DFT results

HSE06 hybrid DFT predicts that ZnLiPd2Pt4Mg8 (P2/m) has a formation energy from the elements of -0.78 eV atom⁻¹.
DFT (PBEsol) gives ZnSnCa2O4 (P2/m) (at 16 GPa) an optical transition energy (median) of 5.572 eV.
HSE06 hybrid DFT predicts that K2InAsI6 (R3) has a theoretical E_g^dir of 0.993 eV and a hole conductivity effective mass (directional harmonic mean) of 0.115 m_0.
PET-OMAD-S+D3(BJ) (machine-learned potential) predicts that C32H30O8S2 (P-1) (at 2 GPa) has an atomic volume of 8.2 Å3/atom. Experimentally, C32H30O8S2 (P-1) at ambient pressure has a volume of 9.78 Å³/atom (100 K, diffraction).
r2SCAN meta-GGA gives CuRhCr2 (P4/mmm) a near-Fermi-level density of states (DOS, window half-width ≈ 0.4 eV) of 1.085 states/eV per atom and a maximum local spin moment of 3.141 μ_B.
r2SCAN meta-GGA predicts that VCrRbCl6 (P-31m) has a maximum local spin moment of 3.342 μ_B and a total-energy difference E − E(ordered P312) of 33.59 meV/atom.
r²SCANh predicts that FeTa2Si2 (P4/mbm) (at 2 GPa) (remark: doubtful) has a theoretical energy gap of 0.38 eV.
SevenNet-l3i5+D3(BJ) (machine-learned potential) predicts that ordered GaTe0.25Se0.5S0.25 (P3m1) has a wavenumber of the lowest-lying optical phonon at the Brillouin zone centre (negative if imaginary) of 15.24 cm⁻¹.
rev-vdW-DF2 predicts that WMo3S4Te4 (P-6m2) (+1.5% shear strain between [11-20] and [1-100]) has a strain-induced change in total energy of 0.428 meV/atom and a shear stress component of 0.667 GPa.
PET-OMAD-S (machine-learned potential) gives monoclinic BaBiO3 (C2/m) (+1.5% biaxial strain in the (001) plane) a strain-induced change in total energy of 3.497 meV/atom and a mean biaxial stress (tension positive) of 2.273 GPa.
DFT (PBEsol) gives LaBaBS4 (C2/m) an electron band mass of 0.79 m_0.
r2SCAN meta-GGA predicts that CuZr2AsP (P3m1) (at 2.5 GPa) has a theoretical energy gap of 0.00 eV.